Computed values

Sn2PbSi5 (space group P-42m), -2.25% uniaxial strain along [001], other dimensions held; GFN1-xTB (tight binding); wavenumber of the lowest-lying optical phonon at the Brillouin zone centre (negative if imaginary) 11.81 cm-1
tetragonal Ca2IrCdC (space group P4/mmm, #123); vdW-DF-cx (remark: without LO-TO splitting); maximum zone-center phonon frequency (no LO-TO splitting) 796 cm-1
Ti2HfNi (space group P4/mmm); mBEEF; density of states N(E) averaged over approximately EF ± 0.2 eV 0.953 states/eV per atom; average Fermi velocity 2.670 10⁵ m/s
In2Al5P3As4 (space group R3m), -4.5% uniaxial strain along [0001], other dimensions held; DFT (LDA); E_strain 21.95 meV/atom; uniaxial stress σ (positive in tension) -7.006 GPa
rhombohedral CsBrF6 (caesium hexafluorobromate) (space group R-3m, #166), biaxially strained by +1.5% in the (11-20) plane; HISS+SOC; average volume per atom 20 Å³/atom [experiment: unstrained CsBrF6 (R-3): volume 17.48 Å³/atom (diffraction)]
2H-tungsten diselenide, +1.5% axial strain in the [11-20] direction; PET-OMAD-S+D3(BJ) (machine-learned potential); average lattice thermal conductivity at room temperature 41.81 W m-1 K-1; κph(300 K) perpendicular to the c axis 60.04 W m-1 K-1; lattice thermal conductivity parallel to c (300 K) 5.346 W m-1 K-1; isotopically pure lattice thermal conductivity κ_pure at room temperature, averaged over x, y and z 45.75 W m-1 K-1 [experiment: unstrained WSe2 (P63/mmc): thermal conductivity 40 W/(m K) (in the basal plane, 295 K, time-domain thermoreflectance), thermal conductivity 2 W/(m K) (along c, bulk)]
Ga6N2P2SbAs (space group P1); DFT-PBEsol; average volume per atom 18 Å³/atom
rhombohedral WMo6 (space group R-3m, #166); DFT-PBEsol; elastic stiffness constant C33 431.5 GPa; elastic stiffness constant C44 141.4 GPa; Poisson's ratio (Voigt–Reuss–Hill average) 0.307; aggregate compressional wave velocity VP 6.233 km/s; isotropic aggregate VS 3.289 km/s; elastic-constant Debye temperature TD 440.2 K
B4P3Sb (space group Amm2), -0.75% uniaxial strain along [001]; HSEsol; calculated E_gap 1.0 eV
inverse perovskite Sr3PbO, biaxially strained by -2% in the (110) plane; DFT-PBEsol; E_strain 7.618 meV/atom; average in-plane stress (tensile positive) -2.372 GPa
Hg3Ga3Te2SeI3 (space group P31m); PBEsol+D4 (remark: doubtful); static relative permittivity 15
tetragonal Co2ZrGe2 (space group I4/mmm, #139), biaxially strained by -1.6% in the (110) plane; optB88-vdW; density of states N(E) averaged over approximately EF ± 0.2 eV 0.667 states/eV per atom